r2SCAN run on CuZn3InS5 (C2221) finished: ion-clamped dielectric constant (r²SCAN) = 6.27
r2SCAN run on monoclinic Cu2GeS3 finished: ion-clamped dielectric constant (r²SCAN) = 11.30
r2SCAN run on ScAlCO (P63mc) finished: ion-clamped dielectric constant (r²SCAN) = 7.02
r2SCAN run on rhombohedral Na3Ag3W2O6F6 (R-3) finished: ion-clamped dielectric constant (r²SCAN) = 3.32
r2SCAN run on rhombohedral cadmium aluminum bismuth telluride CdAlBiTe (R3m) finished: ion-clamped dielectric constant (r²SCAN) = 11.46
r2SCAN run on orthorhombic lanthanum tantalum oxide LaTaO4 (Pbcm) finished: ion-clamped dielectric constant (r²SCAN) = 4.71 [experimental value: LaTaO4 (monoclinic P21/c): electronic permittivity 4.63 (ceramic, 300 K, infrared reflectivity fit)]
r2SCAN run on corundum-type Mg4Ta2O9 finished: ion-clamped dielectric constant (r²SCAN) = 3.59
r2SCAN run on BaCuScTe3 (Cmcm) finished: ion-clamped dielectric constant (r²SCAN) = 9.46
r2SCAN run on rhombohedral CdGaSbS (R3m) finished: ion-clamped dielectric constant (r²SCAN) = 9.35
r2SCAN run on monoclinic Na3GeTaSi3O12 (Cc) finished: ion-clamped dielectric constant (r²SCAN) = 2.95
r2SCAN run on Y2HgO4 (C2/m) finished: ion-clamped dielectric constant (r²SCAN) = 4.39
r2SCAN run on Sr3Al2O6 (R-3m) finished: ion-clamped dielectric constant (r²SCAN) = 3.02
r2SCAN run on rhombohedral lanthanum yttrium sulfide La3YS6 (R-3) finished: ion-clamped dielectric constant (r²SCAN) = 5.34
r2SCAN run on GaAlSb2 (P-4m2) finished: ion-clamped dielectric constant (r²SCAN) = 12.38
r2SCAN run on Cu2MgGeTe4 (I-42m) finished: ion-clamped dielectric constant (r²SCAN) = 12.38
r2SCAN run on trigonal Ba3Ga3NbSi2O14 (P321) finished: ion-clamped dielectric constant (r²SCAN) = 3.38
r2SCAN run on CaCd2BeO4 (I-42m) finished: ion-clamped dielectric constant (r²SCAN) = 4.10
r2SCAN run on monoclinic Pb2TeO5 (C2/c) finished: ion-clamped dielectric constant (r²SCAN) = 5.32
r2SCAN run on orthorhombic CdGaPS (Pca21) finished: ion-clamped dielectric constant (r²SCAN) = 7.13
r2SCAN run on K3VO4 (I-42m) finished: ion-clamped dielectric constant (r²SCAN) = 2.48
r2SCAN run on rhombohedral Pb9(ClO4)2F16 (R-3) finished: ion-clamped dielectric constant (r²SCAN) = 3.02
r2SCAN run on ZnIn2Te4 (I-4) finished: ion-clamped dielectric constant (r²SCAN) = 8.53
r2SCAN run on CaTi2SnO6 (Amm2) finished: ion-clamped dielectric constant (r²SCAN) = 5.16
r2SCAN run on CuMgVO4 (Cmcm) finished: ion-clamped dielectric constant (r²SCAN) = 5.44
r2SCAN run on carlfriesite (CaTe3O8) finished: ion-clamped dielectric constant (r²SCAN) = 4.59
r2SCAN run on monoclinic zinc tin niobium oxide ZnSnNb2O8 (C2/c) finished: ion-clamped dielectric constant (r²SCAN) = 4.96
r2SCAN run on monoclinic CaHf(AsO4)2 (C2/m) finished: ion-clamped dielectric constant (r²SCAN) = 3.18
r2SCAN run on monoclinic bismuth magnesium titanium oxide Bi2MgTiO6 (P21/c) finished: ion-clamped dielectric constant (r²SCAN) = 6.52
r2SCAN run on monoclinic strontium copper oxide Sr4Cu2O7 (P21/c) finished: ion-clamped dielectric constant (r²SCAN) = 6.72
r2SCAN run on hexagonal indium aluminum sulfide InAlS3 (P61) finished: ion-clamped dielectric constant (r²SCAN) = 5.12
r2SCAN run on trigonal Y2O2Se (P-3m1) finished: ion-clamped dielectric constant (r²SCAN) = 5.08
r2SCAN run on L-LiTa3O8 finished: ion-clamped dielectric constant (r²SCAN) = 4.69